DFT results

I3O9Sc (P6_3) | r2SCAN meta-GGA | zero-frequency electronic refractive index (directional average) 1.905 | refractive index difference n_e − n_o -0.160; vs lab value: size of the birefringence = 0.219 (at 546 nm)